A (100) slab of FeSeS (Pmn2$_1$, orthorhombic) (8.6 Å film) was studied in GGA-PBEsol (remark: doubtful), where its surface energy σ equals 1.48 J/m^2. A neutral selenium-on-tin antisite defect (Se$_\text{Sn}$) (next to 6 Se) in SnMoS$_2$Se$_2$ (P3m1, trigonal) (36-atom cell) was studied in LDA, where its DOS within ~0.4 eV of E$_F$ equals 0.207 states/eV per atom. monoclinic AlNbO$_4$ was studied in GGA-PBE, where its volume per atom equals 12.1 A^3/atom. cubic In$_2$O$_3$ was studied in GGA-PBEsol, where its E$_{form}$ equals -1.69 eV atom⁻¹. Experimentally, it has a formation enthalpy of -221.3 kcal/mol (298 K). Within GGA-PBEsol, the (0001) surface of C40 TaSi2 (P6422) (6.6 Å film) is found to have a ⟨d$_{NN}$⟩ of 2.591 Å, a slab thickness between the outermost nuclei of 4.519 Å and a shortest interatomic distance of 2.541 Å. ordered Ta$_{0.5}$Nb$_{0.5}$P (Cm, monoclinic) was studied in SevenNet-l3i5 (machine-learned potential) (remark: without LO-TO splitting), where its highest phonon wavenumber at q = 0 (without LO–TO splitting) equals 353 1/cm. ZnNi2O4 (Fd-3m) was studied in GGA-PBEsol, where its E$_{form}$ equals -1.04 eV atom⁻¹. Within GGA-PBE, a neutral lithium monovacancy (V$_\text{Li}$) (next to 4 Li and 4 Sb) in cubic Li$_3$Sb (32-atom cell) is found to have a mean radial shift ⟨Δr⟩ of the defect's first neighbours (negative if inward) of -0.386 Å and a maximum host-atom displacement of 0.795 Å. Cadmium substituting for gallium (Cd$_\text{Ga}$) in YScGaN$_3$ (P3m1, trigonal) (1 in 4) was studied in HSE, where its computed max. energy gap near E$_F$ equals 1.712 eV and its computed E$_{LUMO}$ − E$_{HOMO}$ equals 0.000 eV. An ultrathin sheet of orthorhombic SnSe (Pnma, orthorhombic) (3 layers) was studied in HSE06@PBE, where its ionisation energy equals 4.61 eV. As measured, SnSe (orthorhombic (GeS-type, Pnma)) has an ionisation energy of 4.92 eV ((100) face, XPS secondary cut-off). Gallium substituting for tin (Ga$_\text{Sn}$) (site 2 of 2) in SnO$_2$ (Cmmm, orthorhombic) (under -2.4% of biaxial strain in the (110) plane, 1 in 8) was studied in PBE+D3 (remark: doubtful), where its net μ$_{spin}$ per cell equals 0.001 μ_B and its maximum atom-resolved spin moment equals 0.000 μ_B. A (110) slab of GdS (Fm$\bar{3}$m, cubic) (9.8 Å film) was studied in GGA-PBEsol (remark: not the ground state), where its ⟨d$_{NN}$⟩ equals 2.720 Å, its slab thickness between the outermost nuclei equals 7.897 Å and its shortest interatomic distance equals 2.658 Å.